First-principles data

GGA-PBE gives Nd11Ni4In9 [Cmmm] a lattice parameter a of 14.87 Å, a unit-cell edge length b of 22.29 Å and a lattice parameter c of 3.763 Å. As measured, it has a = 14.729 Å (polycrystal, powder X-ray diffraction, on the paper's own axes). rVV10 predicts that GeBi2Sb2S7 [P3m1] has an electron effective mass of 0.22 mₑ.